First-principles data

compound & symmetry & case & theory & atomic volume [Å3/atom] & lab value \\
\hline
Zr3Nb2C5 & I4/mmm & at 20 GPa & PET-MAD-S 1.6 (machine-learned potential) & 11.4 & - \\
vanadium(III) nitride & P63/mmc, hexagonal & biaxial ε∥ = +1%, (0001) plane & PET-OMat-S (machine-learned potential) & 8.8 & unstrained VN (Fm-3m): volume = 8.79 Å³/atom (diffraction) \\
GeInScSe4 & I-4m2, tetragonal & biaxial ε∥ = +3%, (001) plane & revPBE & 27.4 & - \\
GeO6PbTi2 & P4mm, tetragonal & - & DFT (LDA) & 12.2 & - \\
Ge2SeTe3Zn2 & P4/mmm, tetragonal & - & PET-OMat-S (machine-learned potential) & 24.6 & - \\
InNO4 & P3121 & - & MACE-MPA-0 (machine-learned potential) & 10.6 & - \\
alumotantite (aluminum orthotantalate) & - & biaxial ε∥ = -1%, (010) plane & DFT (PBEsol) & 9.9 & unstrained AlTaO4 (Pbcn): volume = 10.06 Å³/atom (diffraction) \\
cubic gallium monoarsenide & - & under uniaxial strain of +1% in the [110] direction & RPBE & 25.3 & unstrained GaAs (F-43m): volume = 22.59 Å³/atom (diffraction) \\
Cd3Se2Te & P3m1 & - & PET-MAD-S 1.6 (machine-learned potential) & 30.9 & - \\
CdHgSSe & R3m, rhombohedral & - & Stillinger-Weber (force field) & 26.4 & - \\
B2 cobalt monoaluminide & - & - & DFT (PBEsol) & 11.3 & - \\
Ho2In3Ni & P63/mmc, hexagonal & - & DFT (PBE) & 22.4 & - \\